Calculated properties

compound & space group & system & experiment & functional & remark & result \\
\hline
monoclinic Be1 Hg3 Te6 Zn2 & Cm & - & - & HSE06@PBE & - & theoretical band gap 0.88 eV \\
monoclinic Al1 O7 Si2 Y1 & C2 & - & - & DFT (PBEsol) & - & V/N 10.9 Å3/atom \\
Hf2ZrTiSe8 & P-42m & - & - & revPBE & - & V/N 24.3 Å3/atom \\
trigonal La2 Lu1 O6 Y1 & P3m1 & - & - & PBE0 & - & theoretical band gap 5.84 eV \\
cubic Ba2 O6 Sn1 Zr1 & Fm-3m & - & BaZr0.5Sn0.5O3 (alloy, Pm-3m): band gap 4.2 eV (UV-vis diffuse reflectance at room temperature) & HSE06@PBE & - & theoretical band gap 6.01 eV \\
Zn3Ga2O6 & R3m & -1% biaxial strain in the (0001) plane & - & MACE-MPA-0 (machine-learned potential) & - & V/N 11.5 Å3/atom \\
cubic K3 Sb1 Te4 & I-43m & - & - & MACE-MPA-0 (machine-learned potential) & - & V/N 41.7 Å3/atom \\
trigonal Cu2 Ga1 In1 O4 & P-3m1 & - & - & SevenNet-l3i5 (machine-learned potential) & - & bulk modulus B 140 GPa \\
NaCl-type lithium hydride & - & biaxial ε∥ = +1%, (001) plane & unstrained LiH (Fm-3m): volume 8.16 Å³/atom (diffraction) & AM05 & - & V/N 8.3 Å3/atom \\
tetragonal Cu1 Ti1 & P4/mmm & - & - & revPBE & doubtful & mean density of states in a window of roughly ±0.2 eV centred on EF 0.772 states/eV per atom; near-EF spin polarization -4.49 % \\
alpha-germanium selenide & - & biaxial ε∥ = -0.8%, (100) plane & - & rev-vdW-DF2 & - & largest Se–ligand distance in the first coordination shell 2.603 Å; out-of-plane strain normal to (100) 0.251 % \\
orthorhombic bismuth tungstate & Cmce & under uniaxial strain of +1% in the [001] direction & unstrained Bi2WO6 (Pca21): volume 13.53 Å³/atom (296 K, diffraction) & DFT (PBEsol) & - & V/N 13.4 Å3/atom \\
trigonal Ge3 Si1 Sn2 & P3m1 & biaxial ε∥ = +1%, (0001) plane & - & DFT (LDA) & - & mean density of states in a window of roughly ±0.2 eV centred on EF 0.035 states/eV per atom; strain energy per atom 2.244 meV atom⁻¹; mean biaxial stress (tension positive) 1.421 GPa \\
tetragonal Cu2 Mn1 Zr1 & P4mm & - & - & DFT (PBE) & - & mean density of states in a window of roughly ±0.4 eV centred on EF 0.868 states/eV per atom; near-EF spin polarization -23.95 %; maximum local spin moment 3.385 μB \\
orthorhombic Ge1 O8 Si2 Sn1 & Immm & at a pressure of 12 GPa & - & DFT (PBEsol) & without LO-TO splitting & highest phonon wavenumber at q = 0 (without LO–TO splitting) 937 cm^-1 \\
trigonal Al1 As2 Ga2 N1 & P3m1 & - & - & MACE-MPA-0 (machine-learned potential) & - & GH 33.16 GPa; VRH Young's modulus 87.75 GPa; C11 116.1 GPa; C12 55.01 GPa; C13 59.71 GPa; C33 179.6 GPa \\
zincblende cadmium oxide & - & biaxial ε∥ = +2%, (110) plane & - & DFT (PBEsol) & - & lowest q = 0 optical phonon frequency ν_opt (minus sign if imaginary) 315.5 cm^-1 \\
orthorhombic tungsten tetraboride & Immm & biaxial ε∥ = +0.75%, (001) plane & - & rev-vdW-DF2 & - & mean density of states in a window of roughly ±0.2 eV centred on EF 0.084 states/eV per atom \\
tetragonal Ba2 O6 Ti1 Zr1 & P4/mmm & - & - & PET-OMAD-S (machine-learned potential) & - & V/N 13.6 Å3/atom \\
orthorhombic iron antimonate & Cmmm & - & - & DFT (PBEsol) & - & maximum local spin moment 3.691 μB \\
Ge3Si & R3m & - & - & DFT (r2SCAN) & - & V/N 22.2 Å3/atom \\
monoclinic Co1 Ge3 Pd3 Si1 & Pm & - & - & DFT (LDA) & doubtful: it includes the strain energy of another functional's geometry & heat of formation -0.50 eV per atom \\
cubic Mo1 Ta1 V4 & F-43m & - & - & DFT (PBEsol) & - & V/N 14.3 Å3/atom \\
tetragonal Cr1 O6 Ru1 Sr2 & I4/m & - & - & PBE+U & - & cell length a 5.579 Å; unit-cell edge length c 7.909 Å \\